First-principles data

Q: What does r2SCAN+rVV10 give for Hf₂PNS (R-3m)?
A: The V/N is 17.5 A^3/atom.

Q: What does r²SCAN give for CaB2SeO6 (P21/c) (no spin)?
A: The ΔEf is -2.29 eV atom⁻¹.

Task: estimate the r²SCAN result for the chromium iridium sulfide Cr₃IrS₆ (R-3).
Answer: K0 86 GPa

Q: What does r²SCAN give for the cerium europium erbium nitride Ce₃EuErN₅ (P-1)?
A: The volumetric mass density is 8.48 g/cc, the energy above the convex hull of competing phases is 15 meV per atom and the DOS at the Fermi level is 0.69 per eV per atom.

Task: estimate the r2SCAN+rVV10 result for the tin ruthenium selenide SnRu₂Se₄ (P2₁/c).
Answer: ΔEf -0.44 eV atom⁻¹

Q: What does HSE give for NaTcPO5 (P321)?
A: The calculated bandgap energy is 2.91 eV.

Task: estimate the r²SCAN result for scheelite-type VLuO₄ (I4₁/a).
Answer: K0 166 GPa
As measured, VLuO4 (I41/amd) has a bulk modulus of 147 GPa (powder, high-pressure X-ray diffraction in methanol-ethanol).

Task: estimate the r²SCAN result for a (211)-oriented L12 Pt₃Ti surface (Pm-3m).
Answer: surface energy per unit area 2.24 J/m^2